Simulation summary

compound & space group & system & functional & V/N [Å³ per atom] & measured \\
\hline
hexagonal Al$_{3}$Cu$_{2}$Tb & P6/mmm & - & HSE06 & 17 & - \\
monoclinic Mg$_3$Zn$_2$O$_5$ (magnesium zinc oxide) & #12 & - & r2SCAN+D3(BJ) & 9 & - \\
hexagonal Zr$_4$SbC$_2$As & #187 & - & AM05 & 17 & - \\
hexagonal WSi$_2$C$_3$ & #186 & - & r2SCAN+SOC & 11 & - \\
1T-HfS$_2$ & - & at 1 GPa & r2SCAN+D3(BJ) & 22 & - \\
hexagonal WP (tungsten phosphide) & #194 & started as wurtzite & PBEsol & 17 & WP (Pnma): volume 14.39 Å³/atom (diffraction) \\
Ba2HgP2 & I4/mmm & - & LAK & 37 & - \\
rhombohedral Al$_5$As$_2$Sb$_3$ & #166 & - & optB86b-vdW & 22 & - \\
SrLaAg2Sb2 & P-3m1 & - & vdW-DF-cx & 27 & - \\
tetragonal Ti$_2$VSi$_2$ (titanium vanadium silicide) & #127 & - & PET-OMat-S (machine-learned potential) & 15 & - \\
Zr2Ag2GaAl & P-6m2 & - & r²SCAN & 18 & - \\
rhombohedral CsBaSrO$_6$I & #146 & - & SevenNet-0 (machine-learned potential) & 20 & - \\